Computed values

Formula & Symmetry & Case & Functional & Result & measured \\
\hline
anatase-type ZrO2 & I41/amd & +1.5% biaxial strain in the (001) plane & GGA-PBEsol & length of lattice vector a 4.061 Å; lattice parameter c 10.46 Å; mass density 4.744 g/cm³; average distance from each atom to its closest neighbor 2.087 Å; minimum distance from O to its nearest neighbors 2.087 Å; longest O–neighbour distance in the first coordination sphere 2.132 Å & unstrained ZrO2 (phase not stated): density 5850 kg/m³, or 5.85 g/cm³ \\
AuCu$_3$Sn$_4$ & P$\bar{3}$m1 & +2.4% shear deformation between [11$\bar{2}$0] and [1$\bar{1}$00] & PBEsol+D3(BJ) & electronic density of states near the Fermi level (within about 0.2 eV) 0.355 states/eV per atom & - \\
Mo4SeTe7 & Pm & -2.4% biaxial strain in the (001) plane, other dimensions held & HSE06@PBE & calculated direct band gap 1.115 eV & - \\
ordered Sn$_{0.1}$Si$_{0.4}$Ge$_{0.5}$ & I$\bar{4}$m2 & - & SevenNet-0 (machine-learned potential) & lowest Γ-point phonon frequency excluding acoustic modes (imaginary reported as negative) 46.65 cm^-1 & - \\
Na2BaNBr & P4/mmm & +2% biaxial strain in the (110) plane & GGA-PBEsol & mean atomic volume 25.5 Å³/atom & - \\
ordered Mg$_{0.5}$Cd$_{0.5}$F$_2$ & Cmmm & (001)-plane biaxial strain: +1% & GGA-PBE & mean atomic volume 13.7 Å³/atom & - \\
cubic BZO & - & (110)-plane biaxial strain: -1.2% & PBE0@PBE & calculated bandgap 5.64 eV & BaZrO3 (Pm-3m): optical gap 4.76 eV (assuming an indirect gap, at an unstated temperature, from a Tauc plot of transmission, on a single crystal) \\
ordered HfS$_{1.75}$Se$_{0.25}$ & R3m & - & GGA-PBE & E$_f$ -1.54 eV/atom & - \\